Calculated properties

According to r²SCAN, BaSrAu2Si2 [P-6m2] (4 + 4 superlattice) has a formation enthalpy of -0.69 eV per atom.
At the GGA-PBEsol level, MnAlB [C2/m, monoclinic] shows a formation enthalpy of -0.35 eV per atom.
According to HSEsol, MnCoSi [P63/mmc] has a density of electronic states g(E) within roughly 0.4 eV on either side of the Fermi level of 0.239 states/eV per atom, a spin polarization near the Fermi level of 0.14 % and a maximum local spin moment of 3.631 μB. Experiment gives MnCoSi (Pnma) an ordered moment of 2.6 μB (for Mn, 4.2 K, neutron diffraction).
At the r²SCAN+rVV10 level, InAlNSb [P-4m2, tetragonal] shows a density of electronic states g(E) within roughly 0.4 eV on either side of the Fermi level of 0.247 states/eV per atom.
At the r²SCAN level, NaCl-type InP shows a formation enthalpy of -0.09 eV per atom. Measurements on InP (F-43m) find a formation enthalpy of -75 kJ/mol (298 K, thermochemical tables).
At the GGA-PBEsol level, Ir2SnGe [P-3m1] (2 + 2 superlattice) shows a formation enthalpy of -0.21 eV per atom.
According to PET-OMat-S (machine-learned potential), Ta2Rh2Cu2Ni3Pt3 [R3m, rhombohedral] (1 + 1 superlattice) has a formation enthalpy of -0.16 eV per atom.
According to r²SCAN, Ni4BC [P-6m2, hexagonal] (1 + 1 superlattice) has a density of 7.816 g/cm3, a ⟨dNN⟩ of 1.958 Å, a lattice parameter a of 2.639 Å, a c of 9.074 Å, an avg. distance from B to its 6 NNs of 1.993 Å and an avg. distance from C to its 6 NNs of 1.923 Å.
According to MVS, LaCoGa2Bi [P4/mmm, tetragonal] has a density of electronic states g(E) within roughly 0.4 eV on either side of the Fermi level of 0.662 states/eV per atom.
At the r²SCAN level, BaCaCuZn4Ge3 [Pmm2, orthorhombic] (1 + 1 superlattice) shows a density of 6.062 g/cm3, a ⟨dNN⟩ of 2.676 Å, a lattice parameter a of 4.280 Å, a cell parameter along the b axis of 4.283 Å, a c of 10.76 Å and an avg. distance from Ca to its 16 NNs of 3.318 Å.
At the GGA-PBEsol level, Cr2HfZrTa2C6 [Pmm2, orthorhombic] (1 + 1 superlattice) shows a computed electronic band gap of 0.00 eV.
According to GGA-PBEsol, CrIr [Pmma, orthorhombic] has a V/N of 12.7 Å³/atom.
According to PBEsol+U, GdVO4 [I41/amd] has a computed electronic band gap of 3.13 eV.
At the r²SCAN level, B19 TiPd shows a formation enthalpy of -0.55 eV per atom.
According to SevenNet-l3i5 (machine-learned potential), YTaO4 [Cmc21, orthorhombic] has a V/N of 13.6 Å³/atom. In experiments on YTaO4 (P2/c), the volume is 12.21 Å³/atom (diffraction).
According to HISS, a two-dimensional (2D) nanosheet of CrSCl (two layers, parallel, Cl over Cr) has a maximum local spin moment of 3.025 μB.